β-GaS (space group P63/mmc), sheet, 4 layers by PBE+rVV10L -> valence band maximum below the vacuum level 5.77 eV [experiment: GaS (P63/mmc): ionisation energy = 6.5 eV]
ordered Sn0.5Si0.5C (space group P3m1) by PBE0@PBE -> calculated minimum direct band gap 3.488 eV
CrSiTe3 (chromium silicon telluride) (space group R-3), two-dimensional structure, 1 ML by PBE+D3(BJ) -> calculated band gap Eg 0.39 eV [experiment: bulk CrSiTe3 (layered rhombohedral R-3): band gap = 0.4 eV (single crystal, 300 K, UV-visible absorption)]
rock-salt LiCl (space group Fm-3m) by GGA-PBE -> heat of formation -1.85 eV atom⁻¹ [experiment: formation enthalpy = -408.7 kJ/mol (298.15 K)]
Cu2ZrWO6 (space group R-3), (11-20) facet, 7.8-Å-thick slab by GGA-PBEsol -> surface energy 1.00 J m-2
ZrMoN2 (space group P-6m2), (11-20) facet, 7.3-Å-thick slab by GGA-PBE -> average nearest-neighbor distance 2.057 Å, vertical distance between the film's topmost and bottommost nuclei 6.056 Å, shortest interatomic distance d_min 2.019 Å
Cu3Se2 (space group P-421m), P substituting for Se, 12.5% P by GGA-PBEsol -> lattice parameter a 6.217 Å, c lattice constant 4.294 Å, average bond length at the dopant site (6 nearest neighbors) 2.312 Å, volumetric strain based on volume per atom -1.540 %
Ga2SeS (space group R3m), sheet, 2 layers by PBE+D3(BJ) (remark: doubtful) -> electron affinity (EA) 4.30 eV
Mn2IrAu (space group P4/mmm), (110) facet, 5.9-Å-thick slab by MACE-MPA-0 (machine-learned potential) (remark: not the ground state) -> surface energy 1.50 J m-2
RuIr2NiAl4 (space group Pmmm) by r²SCAN -> average DOS within approximately ±0.4 eV of the Fermi level 0.231 states/eV per atom, VRH shear modulus G 129.3 GPa, Hill-averaged Young's modulus 325.3 GPa, Poisson's ratio (Voigt–Reuss–Hill average) 0.258, vL (polycrystal) 6.164 km/s, aggregate shear-wave velocity VS 3.521 km/s
Te5Se (space group C2), (100) facet, 5.8-Å-thick slab by GGA-PBE -> surface energy 0.34 J m-2
SrMnCoAs2 (space group I-4m2) by GGA-PBEsol -> average DOS within approximately ±0.4 eV of the Fermi level 0.736 states/eV per atom, spin polarization near the Fermi level -23.38 %, maximum atom-resolved spin moment 1.335 μB
HfO2 (hafnium dioxide) (space group Pbca), (001) facet, 10.1-Å-thick slab by GGA-PBE -> calculated band gap Eg 3.73 eV [experiment: bulk HfO2 (phase not stated): band gap = 5.68 eV (approximate value)]
cadmium chromium selenide spinel, neutral Cr vacancy, supercell size: 28 atoms, reference: pure elements by GGA-PBEsol -> E_form 2.80 eV
GeSb2Te4 (GST124) (space group R3m), substitutional Mg impurity at the Sb site (site 2 of 2), 1/8 substitution by r2SCAN+rVV10 -> lattice parameter a 4.223 Å, c lattice constant 41.61 Å, average bond length at the dopant site (6 nearest neighbors) 2.970 Å, volumetric strain based on volume per atom -2.063 %
RbCuBr3 (space group Pbcn), (010) facet, 18.3-Å-thick slab by GGA-PBEsol (remark: not the ground state) -> surface energy 0.09 J m-2
TiCrN2 (space group P4/mmm), (110) facet, 4.2-Å-thick slab by GGA-PBEsol -> surface energy 1.35 J m-2
Y3AlN4 (space group P-43m), neutral Al vacancy, 32 atoms per supercell by r²SCAN -> average outward displacement of the defect's nearest neighbors 1.155 Å, maximum host-atom displacement 1.155 Å
LaRhGe3 (space group I4mm) by r2SCAN+rVV10 (remark: doubtful: it includes the strain energy of another functional's geometry) -> heat of formation -0.82 eV atom⁻¹
PbCdS2O6 (space group Pm) by GGA-PBEsol -> volume per atom 13.5 A^3/atom
β-tin (space group I4_1/amd), (100) facet, 8.9-Å-thick slab by GGA-PBE -> average nearest-neighbor distance 3.044 Å, vertical distance between the film's topmost and bottommost nuclei 5.623 Å, shortest interatomic distance d_min 3.019 Å
CsCl-type LiMg by RPBE -> volume per atom 21.0 A^3/atom
alpha-LiAlO2 (space group R-3m), neutral Li vacancy, 28-atom cell by GGA-PBEsol -> average outward displacement of the defect's nearest neighbors 0.051 Å, maximum host-atom displacement 0.058 Å
Na2CdPb (space group F-43m), (110) facet, 8.0-Å-thick slab by r²SCAN (remark: doubtful: it includes the strain energy of another functional's geometry) -> surface energy 0.43 J m-2